MnNbS4 (P2/m, no. 10)
functional: rev-vdW-DF2
electronic density of states near the Fermi level (within about 0.2 eV): 0.434 states/eV per atom
spin polarisation of the electronic states near the Fermi level: -64.91 %
maximum spin magnetic moment on a single atom: 2.208 Bohr magnetons

Ag7In (Fm-3m)
functional: SevenNet-0 (machine-learned potential)
modulus of rigidity (Hill average): 14.53 GPa
Hill-averaged Young's modulus: 41.28 GPa
c11: 100.0 GPa
c12: 79.34 GPa
c44: 18.26 GPa
isotropic Poisson ratio (VRH): 0.420

C2H2Cl4 (P2_1/c, no. 14), pressurized to 1.5 GPa
functional: SevenNet-l3i5+D3(BJ) (machine-learned potential)
volume: 15.8 Å³/atom

C6H4Br2O2S (Pc, no. 7), biaxial ε_∥ = +2%, (001) plane
functional: r2SCAN+D3(BJ)
harmonic average of the effective mass of holes over crystal directions: 5.449 m_0
strain energy E_s: 0.501 meV per atom
mean in-plane stress σ_∥ (positive = tensile): 0.302 GPa

TiMn2Se6 (P-3m1), on the lattice of TiMn2S6
functional: HSE06
magnetic moment: 0.68 μB/atom

Cu3TeF8 (C222, no. 21)
functional: r2SCAN
electronic density of states near the Fermi level (within about 0.4 eV): 0.350 states/eV per atom
spin polarisation of the electronic states near the Fermi level: -93.64 %
maximum spin magnetic moment on a single atom: 0.327 Bohr magnetons

Rb2ScSbTe4 (P2/m, no. 10)
functional: r2SCAN
modulus of rigidity (Hill average): 18.35 GPa
Hill-averaged Young's modulus: 45.84 GPa
isotropic Poisson ratio (VRH): 0.249
polycrystalline longitudinal sound velocity: 3.357 km s⁻¹
speed of sound (shear waves, polycrystal): 1.940 km s⁻¹

α-magnesium pyrovanadate
functional: HSE06
calculated electronic band gap: 4.91 eV

CaCu3Si2 (P6/mmm, no. 191)
functional: BEEF-vdW
electronic density of states near the Fermi level (within about 0.2 eV): 0.381 states/eV per atom

SiSb4Te7 (P-3m1, no. 164), biaxial ε_∥ = +2.4%, (0001) plane
functional: r2SCAN+rVV10
unit cell dimension a: 4.353 Å
lattice parameter c: 23.46 Å
mass per unit volume: 6.075 g/cm³
mean nearest-neighbor separation: 3.021 Å
distance from tellurium to the closest atom in its first coordination shell: 2.964 Å
first-shell Te bond distance (max.): 3.200 Å

MoPt3Co2 (P-6m2, no. 187)
functional: PET-OMat-S (machine-learned potential)
c44: 84.07 GPa
isotropic Poisson ratio (VRH): 0.339
polycrystalline longitudinal sound velocity: 4.542 km s⁻¹
speed of sound (shear waves, polycrystal): 2.244 km s⁻¹
Debye temperature from elastic constants: 309.5 K

RbLiHgTe2 (I-4m2, no. 119), lattice parameters set to CsLiHgTe2 values
functional: LC-ωPBE
calculated direct gap E_g,dir: 5.792 eV

copper aluminium ditelluride (CuAlTe2) (Ama2, no. 40)
functional: MACE-MPA-0 (machine-learned potential)
formation energy per atom: -0.34 eV/atom

ordered Hf2.5Ti1.5Ta3 (Pm, no. 6), lattice parameters set to Hf5Ti3Mo6 values
functional: PBEsol
electronic density of states near the Fermi level (within about 0.4 eV): 1.300 states/eV per atom

lanthanum carbide (LaC2) (C2/m, no. 12)
functional: r2SCAN
incompressibility: 96 GPa
expt.: LaC2 (tetragonal CaC2-type, I4/mmm): bulk modulus = 76.3 GPa (300 K, synchrotron powder XRD in diamond anvil cell)

Hf3ScSb2 (P-4m2, no. 115)
functional: r2SCAN
mass per unit volume: 10.45 g/cm³
mean nearest-neighbor separation: 2.893 Å
unit cell dimension a: 4.054 Å
lattice parameter c: 7.966 Å
mean bond length between the Sb site and its 9 nearest neighbours: 2.955 Å

LuCu4 (I4/m)
functional: PBEsol
lowest optical phonon frequency at Γ (imaginary shown as negative): 107.7 cm⁻¹

C5H8F4N2O (C2/c)
functional: r2SCAN+D3(BJ)
lowest optical phonon frequency at Γ (imaginary shown as negative): 23.49 cm⁻¹

BaAg2MnS4 (I222, no. 23), [001]–[100] shear strain: +0.75%
functional: r2SCAN
magnetic moment: 0.40 μB/atom

SrPtO3 (Cmcm, no. 63)
functional: SCAN+rVV10
calculated electronic band gap: 1.48 eV

YRu (P6_3/mmc, no. 194)
functional: HSE06
polycrystalline longitudinal sound velocity: 4.891 km s⁻¹
speed of sound (shear waves, polycrystal): 2.505 km s⁻¹
Debye temperature from elastic constants: 294.4 K

Cs2Na2HgSb2 (R-3m)
functional: PBEsol
mass per unit volume: 4.124 g/cm³
mean nearest-neighbor separation: 3.148 Å
unit cell dimension a: 5.692 Å
lattice parameter c: 32.54 Å
mean bond length between the Na site and its 12 nearest neighbours: 4.023 Å

TaCu5 (P4/mmm)
functional: OFR2
formation energy per atom: 0.07 eV/atom

SrLaPd2As2 (Imm2)
functional: PBEsol
electronic density of states near the Fermi level (within about 0.4 eV): 0.393 states/eV per atom